How well do first-principles methods describe rock-salt CaO (Fm-3m)?

### TO phonon
| source | value | notes |
|---|---|---|
| r2SCAN | 284 cm⁻¹ | calculated |
| PET-OMat, harmonic, on a structure that the potential relaxed and DFT didn't | 256 cm⁻¹ | calculated |
| LDA | 291 cm⁻¹ | calculated |
| RPBE | 235 cm⁻¹ | calculated |
| rVV10 | 276 cm⁻¹ | calculated |
| PBE | 255 cm⁻¹ | calculated |
| BLYP | 247 cm⁻¹ | calculated |
| BEEF-vdW | 252 cm⁻¹ | calculated |
| HSE06 | 277 cm⁻¹ | calculated |
| PBEsol | 273 cm⁻¹ | calculated |
| PBE+D3 | 276 cm⁻¹ | calculated |
| PBE0 | 279 cm⁻¹ | calculated |
| revTPSS | 277 cm⁻¹ | calculated |
| LAK | 284 cm⁻¹ | calculated |
| measured | 286 cm⁻¹ | cubic, infrared reflectance |
| measured | 295 cm⁻¹ | - |
| measured | 300 cm⁻¹ | infrared |

### Band gap
| source | value | notes |
|---|---|---|
| DSH | 6.92 eV | calculated |
| GW (G0W0@LDA) | 6.12 eV | calculated |
| TM | 3.60 eV | calculated |
| GW (G0W0@HSE06) | 6.63 eV | calculated |
| r2SCAN0, on the r2SCAN structure | 6.43 eV | calculated |
| B3LYP, on the r2SCAN structure | 5.67 eV | calculated |
| GW (G0W0@PBEsol) | 5.97 eV | calculated |
| HSE06 | 5.31 eV | calculated |
| PBEsol | 3.54 eV | calculated |
| SOGGA | 3.48 eV | calculated |
| r2SCAN | 4.20 eV | calculated |
| HISS, on the r2SCAN structure | 6.19 eV | calculated |
| vdW-DF2 | 3.73 eV | calculated |
| GW (G0W0@PBE) | 5.93 eV | calculated |
| measured | 6.9 eV | optical gap, at an unstated temperature |
| measured | 7.0 eV | - |
| measured | 7.03 eV | - |
| measured | 7.09 eV | rock-salt |

### C11
| source | value | notes |
|---|---|---|
| PBE0 | 222 GPa | calculated |
| r2SCAN | 234.6 GPa | calculated |
| PET-OMat-S (machine-learned potential) | 204.1 GPa | calculated |
| r2SCAN0 | 242 GPa | calculated |
| PBEsol | 229.9 GPa | calculated |
| rev-vdW-DF2 | 218.5 GPa | calculated |
| B3LYP | 210 GPa | calculated |
| PBE | 203 GPa | calculated |
| HSE06 | 220 GPa | calculated |
| r2SCANh | 236 GPa | calculated |
| optB88-vdW | 228 GPa | calculated |
| r2SCAN+D4 | 237 GPa | calculated |
| SCAN | 237 GPa | calculated |
| r2SCAN+D3(BJ) | 246.9 GPa | calculated |
| measured | 223 GPa | NaCl type, single crystal, 298 K, adiabatic |
| measured | 224 GPa | lime, single crystal, 298 K |

### Formation energy
| source | value | notes |
|---|---|---|
| rev-vdW-DF2 | -3.19 eV/atom | calculated |
| LAK | -3.215 eV/atom | calculated |
| PBE | -2.967 eV/atom | calculated |
| optB88-vdW | -3.454 eV/atom | calculated |
| RPA@r2SCAN | -3.233 eV/atom | calculated |
| BEEF-vdW | -3.039 eV/atom | calculated |
| HSEsol | -3.104 eV/atom | calculated |
| r2SCAN | -3.219 eV/atom | calculated |
| PBEsol | -3.066 eV/atom | calculated |
| rVV10 | -3.221 eV/atom | calculated |
| HSE06 | -2.999 eV/atom | calculated |
| HSE06+D3 | -3.2 eV/atom | calculated |
| PBE0 | -3.025 eV/atom | calculated |
| LDA | -3.341 eV/atom | calculated |
| measured | -635.1 kJ/mol, or -3.291 eV/atom | formation enthalpy, cubic, 298 K |
| measured | -635.09 kJ/mol, or -3.2911 eV/atom | formation enthalpy |

### Debye temperature
| source | value | notes |
|---|---|---|
| rev-vdW-DF2 | 665.7 K | calculated |
| HSE06 | 670 K | calculated |
| PBE0 | 672 K | calculated |
| LDA | 691.4 K | calculated |
| revPBE+D3 | 663 K | calculated |
| r2SCAN+rVV10, from the elastic constants | 684 K | calculated |
| SCAN | 680 K | calculated |
| r2SCAN | 678 K | calculated |
| r2SCAN, from the elastic constants | 677 K | calculated |
| PBEsol | 667.6 K | calculated |
| PBE | 646.6 K | calculated |
| MS2 | 673 K | calculated |
| MACE-MPA-0+D3(BJ) (machine-learned potential) | 664.8 K | calculated |
| r2SCANh | 682 K | calculated |
| measured | 670 K | 298 K, from elastic constants |

### LO phonon
| source | value | notes |
|---|---|---|
| r2SCAN0 | 587 cm⁻¹ | calculated |
| B3LYP | 563 cm⁻¹ | calculated |
| HSE06 | 569 cm⁻¹ | calculated |
| LDA | 569 cm⁻¹ | calculated |
| PBEsol | 551 cm⁻¹ | calculated |
| HSE06+D3 | 592 cm⁻¹ | calculated |
| r2SCAN+D4 | 570 cm⁻¹ | calculated |
| r2SCAN+D3 | 574 cm⁻¹ | calculated |
| RPBE | 522 cm⁻¹ | calculated |
| revPBE+D3 | 558 cm⁻¹ | calculated |
| r2SCAN | 563 cm⁻¹ | calculated |
| PBE | 537 cm⁻¹ | calculated |
| PBE+D3 | 554 cm⁻¹ | calculated |
| PBE0 | 571 cm⁻¹ | calculated |
| measured | 585 cm⁻¹ | - |
| measured | 587 cm⁻¹ | NaCl type, infrared reflection analysis |
| measured | 557 cm⁻¹ | NaCl type |
| measured | 575 cm⁻¹ | cubic, infrared reflectance |

### Bulk modulus
| source | value | notes |
|---|---|---|
| PBE0 | 115 GPa | calculated |
| r2SCAN+D3 | 121 GPa | calculated |
| rev-vdW-DF2 | 112 GPa | calculated |
| PET-OMat-S (machine-learned potential) | 108 GPa | calculated |
| PBEsol | 115.8 GPa | calculated |
| revPBE+D3(BJ) | 110.8 GPa | calculated |
| PBE | 105.8 GPa | calculated |
| PBEsol, Reuss's bound at 300 K, on the crystal relaxed again in that | 109 GPa | calculated |
| vdW-DF3-opt2 | 115 GPa | calculated |
| r2SCAN | 117 GPa | calculated |
| HSEsol | 123 GPa | calculated |
| HSE06 | 114.7 GPa | calculated |
| HSE06+D3 | 125 GPa | calculated |
| LDA | 129.2 GPa | calculated |
| measured | 114.7 GPa | lime, 298 K, adiabatic, from single-crystal constants |

### Lattice thermal conductivity at 300 K
| source | value | notes |
|---|---|---|
| Boltzmann equation in the hybrid HSE06 | 25.48 W/(m K) | calculated |
| PBEsol | 25.86 W/(m K) | calculated |
| Boltzmann equation in r2SCAN | 28.25 W/(m K) | calculated |
| Slack's formula on r2SCAN's elastic constants | 78.4 W/(m K) | calculated |
| Boltzmann equation in r2SCAN+rVV10 | 31.82 W/(m K) | calculated |
| Boltzmann equation in the hybrid HSE06, by the Boltzmann equation in HSE06 | 25.44 W/(m K) | calculated |
| Boltzmann equation in r2SCAN+U | 28.22 W/(m K) | calculated |
| r2SCAN | 28 W/(m K) | calculated |
| PET-OMat-S (machine-learned potential) | 20.85 W/(m K) | calculated |
| PET-OMAD-S (machine-learned potential) | 19.82 W/(m K) | calculated |
| Slack's formula on r2SCAN+rVV10's elastic constants | 80.3 W/(m K) | calculated |
| Boltzmann equation in r2SCAN+U+rVV10 | 31.83 W/(m K) | calculated |
| measured | 30 W/(m K) | thermal conductivity, 300 K |
| measured | 14 W/(m K) | thermal conductivity, ceramic, pore-free |

### Transverse speed of sound
| source | value | notes |
|---|---|---|
| revPBE+D3 | 4.82 km/s | calculated |
| LAK | 4.95 km/s | calculated |
| PBE | 4.746 km/s | calculated |
| rigid-ion Morse (force field) | 4.389 km/s | calculated |
| MACE-MPA-0+D3(BJ) (machine-learned potential) | 4.831 km/s | calculated |
| HSE06 | 4.887 km/s | calculated |
| rSCAN | 4.93 km/s | calculated |
| PBEsol | 4.839 km/s | calculated |
| revPBE | 4.65 km/s | calculated |
| SCAN | 4.94 km/s | calculated |
| r2SCAN | 4.952 km/s | calculated |
| SevenNet-0 (machine-learned potential) | 4.57 km/s | calculated |
| BEEF-vdW | 4.74 km/s | calculated |
| vdW-DF2 | 4.81 km/s | calculated |
| measured | 4.932 km/s | rock salt, 298 K, Hill average of single-crystal constants, ultrasonic pulse |

### Density
| source | value | notes |
|---|---|---|
| r2SCANh | 3.39 g/cm³ | calculated |
| r2SCAN+rVV10 | 3.41 g/cm³ | calculated |
| HSEsol | 3.47 g/cm³ | calculated |
| r2SCAN | 3.38 g/cm³ | calculated |
| r2SCAN0 | 3.41 g/cm³ | calculated |
| LDA | 3.544 g/cm³ | calculated |
| r2SCAN+U | 3.38 g/cm³ | calculated |
| r2SCAN+U+rVV10 | 3.41 g/cm³ | calculated |
| PBEsol | 3.419 g/cm³ | calculated |
| HSE06 | 3.37 g/cm³ | calculated |
| PBE0 | 3.37 g/cm³ | calculated |
| PBE | 3.287 g/cm³ | calculated |
| rev-vdW-DF2 | 3.365 g/cm³ | calculated |
| measured | 3.3 g/cm³ | lime, cubic |